Simulation summary

| Compound | Space group | System | Method | Cell volume per atom [Å3/atom] | expt. |
|---|---|---|---|---|---|
| zincblende cadmium(II) oxide | - | - | AM05 | 16.4 | CdO (Fm-3m): volume = 12.95 Å³/atom (diffraction) |
| Ti2VCu3 | P3m1 | at 6 GPa | DFT (LDA) | 12.3 | - |
| MoReS4 | P-3m1 | under 4 GPa | PBE+D3(BJ) | 16.0 | - |
| cubic perovskite yttrium orthoaluminate | - | - | DFT-PBEsol | 9.9 | YAlO3 (P63/mmc): volume = 12.34 Å³/atom (diffraction) |
| HfNb3Si4 | Pmmm | at 4 GPa | DFT-PBEsol | 15.4 | - |
| CN3Nb2Ta2 | I4/mmm | - | PET-OMAD-S (machine-learned potential) | 10.6 | - |
| Bi2Te3 | R-3m | - | DFT (LDA) | 33.1 | volume = 33.87 Å³/atom (diffraction) |
| Al3PAs2 | Imm2 | - | PET-OMAD-S (machine-learned potential) | 22.0 | - |
| defect chalcopyrite CdGa2Te4 | I-4 | - | DFT-PBEsol | 31.4 | volume = 31.32 Å³/atom (diffraction) |
| MoNbS3Se | P3m1 | -1.2% (10-10) biaxial strain | rev-vdW-DF2 | 18.8 | - |
| ordered Mg0.5Zn0.5O | Cmmm | - | vdW-DF-cx+U | 12.1 | - |
| NbO6Sr2Ti | P4/mmm | uniaxial [100] strain of +1.5% | DFT-PBEsol | 12.5 | - |
| In2PAs | R3m | - | DFT (LDA) | 26.0 | - |
| ordered InP0.2As0.8 | Cm | -4.5% (001) biaxial strain | GFN1-xTB (tight binding) | 26.7 | - |
| antifluorite magnesium stannide | Fm-3m | - | DFT-PBEsol | 25.6 | volume = 25.80 Å³/atom (diffraction) |
| As7Er2Ni12 | P-6 | - | DFT-PBE | 13.7 | volume = 13.69 Å³/atom (diffraction) |